First-principles data

## FeRuZrSc [No. 216], -0.75% equibiaxial strain in (001)
hybrid DFT (HSE06) results
N(E) within ~0.2 eV of EF: 0.382 states/eV per atom
mean magnitude of the group velocity on the Fermi surface: 7.222 10⁵ m/s
strain energy per atom: 1.975 meV per atom
half-trace of the in-plane stress tensor (compression negative): -2.754 GPa

## HgCa4O5 [No. 87], in the Cd4HgO5 lattice
DFT (r2SCAN) results
lowest zone-centre optic mode frequency (negative when imaginary): 102.9 1/cm

## TlY2CsTe4 [No. 187]
DFT-PBEsol results
directionally averaged hole effective mass (harmonic mean): 0.558 m_e
GH: 18.23 GPa
Young's modulus E in the Hill approximation: 46.02 GPa
C11: 51.17 GPa
C12: 19.97 GPa

## Cd2MnTe3 [P63mc]
PBEsol+SOC results
remark: not the ground state
highest spin moment of any atom: 4.295 μB
largest single-atom μ_orb (magnitude): 0.020 μB

## AlNaPH [No. 186]
r2SCAN+D3(BJ) results
theoretical minimum direct energy gap: 3.377 eV

## Zn4MgSTe4 [No. 82]
DFT-PBEsol results
ε(0): 10.7

## TaRu2 [P-6m2]
hybrid DFT (HSE06) results
mean atomic volume: 14.8 Å³ per atom

## 3R-copper gallium oxide, +1% equibiaxial strain in (10-10)
evGW0@PBEsol results
theoretical band-gap energy: 2.21 eV
expt.: unstrained CuGaO2 (R-3m): band gap = 2.55 eV (powder, optical absorption)

## ZrIn3Y3Te8 [No. 166]
rMS-RPBEl results
E_form: -0.99 eV atom⁻¹

## Ba2TlTaO6 [Fm-3m]
DFT-PBEsol results
theoretical minimum direct energy gap: 2.749 eV

## V2CuO4 [No. 227]
DFT-PBEsol results
remark: not the ground state
mean atomic volume: 10.0 Å³ per atom

## Hf2VRu [P4/mmm]
DFT (r2SCAN) results
remark: not the ground state
net magnetic moment μ: 0.70 μB/atom

## Ni3Nb [No. 59], -1.6% equibiaxial strain in (010)
PET-OMat-S (machine-learned potential) results
remark: without LO-TO splitting
top zone-centre optical mode: 279 1/cm

## aluminum antimonide
hybrid DFT (HSE06) results
theoretical band-gap energy: 1.79 eV
expt.: band gap = 1.62 eV (300 K)

## AlRbGeBr6 [No. 149]
LAK results
remark: doubtful
directionally averaged hole effective mass (harmonic mean): 3.812 m_e

## AuIn2LuO6 [No. 2]
vdW-DF-cx results
E_form: -1.80 eV atom⁻¹

## Ca2PI [No. 160]
PET-OMAD-S (machine-learned potential) results
mean atomic volume: 29.0 Å³ per atom
expt.: Ca2PI (R-3m): volume = 29.75 Å³/atom (diffraction)

## Zn2Sr3Ba [No. 99], uniaxial strain ε = -1% along [001]
hybrid DFT (HSE06) results
remark: without LO-TO splitting
top zone-centre optical mode: 109 1/cm

## PtNiF6 [No. 148]
r2SCANh results
net magnetic moment μ: 0.25 μB/atom
expt.: saturation moment per atom = 0.136 μB (LiSbF6 type, 4.2 K, magnetization vs 1/H)

## FeEu2H6 [No. 225], -1% equibiaxial strain in (001)
MACE-MPA-0 (machine-learned potential) results
lowest zone-centre optic mode frequency (negative when imaginary): 113.8 1/cm

## NbTi4Mo [P3m1]
PET-OMat-S (machine-learned potential) results
GH: 15.69 GPa
Young's modulus E in the Hill approximation: 45.25 GPa
C11: 151.5 GPa
C12: 136.8 GPa
C13: 106.1 GPa
C33: 176.7 GPa

## CaMg2Bi2 [P-3m1]
DFT-PBEsol results
theoretical band-gap energy: 0.51 eV

## SbAs3S2Se4 [No. 8]
rVV10 results
incompressibility: 29 GPa

## CdPb6STe6 [No. 160], +1.5% equibiaxial strain in (0001)
GFN1-xTB (tight binding) results
mean atomic volume: 29.1 Å³ per atom